[PBEsol+SOC] AlCl3 in R-3c: calculated electronic band gap = 3.31 eV
[r2SCAN+SOC] Ag2HgGeTe4 in I-42m: calculated electronic band gap = 0.00 eV
[vdW-DF-cx] Ti2Mo2Se5Te3 in P3m1, +3% biaxial strain in the (0001) plane: mean atomic volume = 24.0 Å3/atom
[MACE-MPA-0 (machine-learned potential)] ZrAgNi4 in F-43m: mean atomic volume = 13.6 Å3/atom
[DFT-r2SCAN] Fr2AuCl5 in P4/mmm (remark: doubtful: it relaxed to a cell whose proportions differ from the given one's by over 8%): Voigt–Reuss–Hill shear modulus = 4.42 GPa, Hill Young's modulus EH = 11.67 GPa, stiffness matrix element C11 = 26.07 GPa, stiffness matrix element C12 = 2.13 GPa, stiffness matrix element C13 = 4.37 GPa
[SevenNet-l3i5 (machine-learned potential)] Cu2PSe4 in I-42m: lowest zone-centre optic mode frequency (negative when imaginary) = 42.05 cm⁻¹
[DFT-PBEsol] Ca6Cu2AuBi3 in Immm: lowest zone-centre optic mode frequency (negative when imaginary) = 34.31 cm⁻¹
[r2SCAN+SOC] CaIrN in P4_2/mmc: mean atomic volume = 16.5 Å3/atom
[DFT-HSE06] Cd5Se3Te2 in R3m, +1.5% uniaxial strain along [0001]: calculated electronic band gap = 0.92 eV [measured: CdSe0.6Te0.4 (hexagonal, P63mc): band gap = 1.55 eV (film, optical absorption)]
[DFT-PBEsol] CsAlSbH in R3m: stiffness matrix element C33 = 43.70 GPa, stiffness matrix element C44 = 16.15 GPa, VRH Poisson's ratio = 0.241, longitudinal wave speed cL in a polycrystal = 3.500 km/s, aggregate shear-wave velocity VS = 2.043 km/s, ΘD (elastic) = 221.1 K
[DFT-r2SCAN] HfTa3CN3 in Pm-3m: formation energy per atom = -1.15 eV/atom
[DFT-HSE06] Sr2Pd3Ge in R-3m: average DOS within approximately ±0.2 eV of the Fermi level = 0.283 states/eV per atom, Voigt–Reuss–Hill shear modulus = 23.28 GPa, Hill Young's modulus EH = 63.51 GPa, stiffness matrix element C11 = 120.7 GPa, stiffness matrix element C12 = 46.98 GPa, stiffness matrix element C13 = 56.20 GPa
[r2SCAN+D3(BJ)] TiMoS3Se in P3m1, +2.25% uniaxial strain along [11-20]: average transverse strain = -0.518 %
[rVV10] In2N in R-3m, on the lattice of Sc2N: lowest zone-centre optic mode frequency (negative when imaginary) = 34.34 cm⁻¹
[r2SCAN+rVV10] V3Mo5 in P4/mmm, at 16 GPa (remark: doubtful: the average over energy may be far from the value at the Fermi level itself, and can even change the other way): average DOS within approximately ±0.2 eV of the Fermi level = 0.507 states/eV per atom
[DFT-HSE06] Sc2InGaN4 in P2/m: calculated smallest direct gap = 3.068 eV